Calculated properties

According to GGA-PBEsol, WRhPtNi [I$\bar{4}$m2] has an E$_{form}$ of -0.28 eV/atom.
According to r²SCAN, the (010) surface plane of Cs$_2$NaVO$_4$ [P2$_1$/m] (slab thickness = 15.3 Å) has an ionization potential (IP) of 5.36 eV.
According to r2SCAN+D4, Va$_{P}^{0}$ (next to 4 Ga) in In$_2$Ga$_3$P$_3$S$_3$ [Pm] (periodic cell with 33 atoms) has a calculated ε(lowest unoccupied) − ε(highest occupied) of 0.000 eV.
At the GGA-PBEsol level, NiAg$_2$Cu$_4$ [I4mm] shows a wavenumber of the lowest-lying optical phonon at the Brillouin zone centre (negative if imaginary) of 77.26 1/cm.
At the r²SCAN level, Va$_{Si}^{0}$ in Ta$_4$CoSi [P4/mcc] (24-atom cell, chemical potentials of the pure elements) shows a defect formation enthalpy ΔH$_f$ of 3.79 eV.
At the DFT-LDA level, Br$_{Cl}$ in Hg$_3$As$_2$Cl$_2$ [P$\bar{1}$] (on 1 of 10 sublattice sites) shows a calculated largest eigenvalue gap in the neighborhood of the Fermi level of 0.711 eV and a calculated ε(lowest unoccupied) − ε(highest occupied) of 0.711 eV.
According to optPBE-vdW, Ca$_{Ba}^{0}$ in Ba$_4$Sr$_4$Ca$_5$ [P$\bar{1}$] (26-atom cell, chemical potentials of the pure elements) (remark: doubtful: it includes the strain energy of another functional's geometry) has a defect formation enthalpy ΔH$_f$ of 0.07 eV.
According to DFT-LDA, Ni$_{Si}$ in CaIrAl$_4$Si$_2$ [P4/mmm] (on 1 of 8 sublattice sites) has a D(E) averaged from about 0.4 eV below to about 0.4 eV above E$_F$ of 0.279 states/eV per atom.
According to MACE-MPA-0 (machine-learned potential), Si$_{B}$ (site 2 of 2) in LiZnBO$_3$ [P$\bar{1}$] (on 1 of 8 sublattice sites) has a ΔE$_{sub}$ of -0.55 eV.
At the GGA-PBEsol level, Pt3Pd13 [Amm2] shows a D(E) averaged from about 0.4 eV below to about 0.4 eV above E$_F$ of 1.657 states/eV per atom.
When InP (F-43m) is measured, the bulk modulus is 71 GPa (from measured elastic constants). At the r²SCAN level, wurtzite InP shows a K$_0$ of 68 GPa.
According to HSE, a neutral Bi vacancy (5-fold site) in a sheet of Bi2Te3 (30-atom cell) has an electron affinity (EA) of 3.99 eV.
According to DFT-LDA, an atomically thin sheet of GeO has an ionization potential (IP) of 5.87 eV.
At the r2SCAN+SOC level, Zr$_2$Rh$_3$Si [R$\bar{3}$m] shows a D(E) averaged from about 0.4 eV below to about 0.4 eV above E$_F$ of 0.630 states/eV per atom.
According to r²SCAN, Pt$_2$Ni$_2$GeSi [P4mm] has a unit-cell parameter a of 3.592 Å and a lattice parameter c of 6.094 Å.
At the r2SCAN+D3(BJ) level, Ta$_2$Sn$_3$S$_7$Se$_3$ [Cm] shows a volume per atom of 23.8 Å³/atom.
At the SG4 level, the (100) surface plane of InAlSe$_2$ [I4/mcm] (slab thickness = 8.1 Å) shows a work function φ of 4.90 eV.
At the r²SCAN level, a (100)-oriented film of Ba$_2$As (thickness ≈ 10 Å, La substituted for the outermost Ba) shows a calculated E$_g$ of 0.00 eV.
According to r²SCAN, the (100) surface plane of SrRh$_2$Al$_2$ [P4/nmm] (slab thickness = 4.3 Å) has a work function φ of 2.64 eV.
At the r²SCAN level, Va$_{Ta}^{0}$ (next to 12 Co, 2 Nb and 2 Ta) in Ta$_3$NbCo$_8$ [P$\bar{4}$m2] (periodic cell with 24 atoms) shows a D(E) averaged from about 0.4 eV below to about 0.4 eV above E$_F$ of 1.072 states/eV per atom, a spin polarisation near the Fermi level of -12.77 %, a M$_{tot}$ per cell of 23.67 μB and a largest on-site spin moment of 1.607 μB.
According to rVV10, Ca$_2$Y$_2$Au$_3$ [R$\bar{3}$m] has a D(E) averaged from about 0.4 eV below to about 0.4 eV above E$_F$ of 0.739 states/eV per atom.
At the r2SCAN+rVV10 level, Co$_5$Pd$_3$ [R3m] shows a net spin moment of 1.31 μB/atom.
At the r²SCAN level, MgIn$_2$Se$_4$ [P$\bar{4}$2m] shows a unit-cell parameter a of 5.817 Å and a lattice parameter c of 5.940 Å.
According to HSE, Zr$_{Y}$ (20-fold site) in Y$_3$Ag$_2$Al$_7$ [R$\bar{3}$m] (8.33% Zr doping) has a D(E) averaged from about 0.4 eV below to about 0.4 eV above E$_F$ of 0.284 states/eV per atom.
At the r²SCAN level, Be$_{Zn}$ in 2H-ZnSe (on 1 of 24 sublattice sites) shows a unit-cell parameter a of 3.984 Å, a lattice parameter c of 6.548 Å, a mean dopant-site bond length (CN = 4) of 2.281 Å and a change in cell volume per atom of -1.115 %.
According to MS0, Zn$_{Li}$ (6-fold site) in Li$_2$MgCoF$_6$ [R3] (on 1 of 8 sublattice sites) (remark: doubtful: it includes the strain energy of another functional's geometry) has a ΔE$_{sub}$ of 4.55 eV.
According to GGA-PBEsol, the (010) surface of Cs2Cd2SnTe4 [C2/m] (4.6 Å film) has an ionization potential (IP) of 4.15 eV.
At the r²SCAN level, the (100) surface of Ca2Pd2Bi [C2/c] (9.7 Å film) shows a surface energy of 0.80 J m⁻².
According to TM, Cu$_{i}^{0}$ in Ga$_8$Te$_3$Se$_5$ [Pm] (32-atom cell, chemical potentials of the pure elements) (remark: doubtful: it includes the strain energy of another functional's geometry) has a defect formation enthalpy ΔH$_f$ of 1.79 eV.
At the PET-OMat-S (machine-learned potential) level, Zr$_2$FePd [P4/mmm] (remark: doubtful: it relaxed to a cell whose proportions differ from the given one's by over 8%) shows a K$_0$ of 126 GPa.
Experimentally, YTaO4 (C2/c) has a band gap of 5.0 eV (transmittance). At the HLE16 level, M-YTaO$_4$ [C2/c] shows a calculated largest eigenvalue gap in the neighborhood of the Fermi level of 4.077 eV and a calculated ε(lowest unoccupied) − ε(highest occupied) of 4.077 eV.
At the r2SCAN+rVV10+SOC level, the (010) surface plane of HfPdSi$_2$ [Pmc2$_1$] (slab thickness = 20.9 Å) shows a calculated E$_g$ of 0.00 eV.